We ran DFT (r2SCAN) on monoclinic Mo2WRu4Co in C2/m (under an applied pressure of 10 GPa) and found that its electronic density of states near the Fermi level (within about 0.2 eV) is 0.791 states/eV per atom.
We ran SCAN+rVV10 on tetragonal Ti4NbN5 in I4/mmm and found that its electronic density of states near the Fermi level (within about 0.2 eV) is 0.407 states/eV per atom.
We ran DFT (r2SCAN) on rhombohedral KBiHf2O6 in R3 and found that its average electron effective mass is 0.51 mₑ.
When tetragonal B4NPAs2 in P-4m2 is calculated with MACE-MPA-0 (machine-learned potential) (remark: doubtful: it relaxed to a cell whose proportions differ from the given one's by over 8%), the atomic volume is 11.3 A^3/atom.
When spinel Ni2GeO4 (uniaxially strained by -3% along [110]) is calculated with DFT-PBEsol, the maximum spin magnetic moment on a single atom is 1.542 μ_B, the strain energy Es is 6.011 meV per atom and the stress along the uniaxial loading direction (positive for tension) is -6.324 GPa. In the lab, unstrained Ni2GeO4 (cubic, Fd-3m) shows an ordered moment of 2.2 μB (for Ni, 4.2 K).
When orthorhombic W5V3 in Cmmm is calculated with v2-sregTM (remark: doubtful), the electronic density of states near the Fermi level (within about 0.2 eV) is 0.619 states/eV per atom.
When α-Si3N4 (sheared by +1.8% between the [0001] and [11-20] axes) is calculated with DD-r2SCANH, the calculated minimum direct band gap is 7.223 eV. Experimentally, unstrained Si3N4 (P31c) has an optical gap of 5.6 eV (powder, diffuse reflectance edge).
We ran DFT-PBEsol on tetragonal ZrIr2Co in P4/mmm ((100) biaxial strain, ε = -3.6%) (remark: doubtful: the average over energy may be far from the value at the Fermi level itself, and can even change the other way) and found that its electronic density of states near the Fermi level (within about 0.2 eV) is 0.851 states/eV per atom.
When RuCuZn2 in P42/mmc is calculated with rMS-RPBEl (remark: doubtful: it includes the strain energy of another functional's geometry), the E − E(Fm-3m ordering) is -12.49 meV per atom.
We ran rev-vdW-DF2 on rhombohedral Sr3Bi2Te6 in R-3m and found that its average electron effective mass is 0.19 mₑ.
We ran PET-MAD-S 1.6 (machine-learned potential) on Ca2Ir2Al7Cd in P2/m and found that its heat of formation is -0.54 eV atom⁻¹.
We ran hybrid DFT (HSE06) on rhombohedral ordered Cd0.5Hg0.5Se in R3m and found that its calculated electronic band gap is 0.51 eV.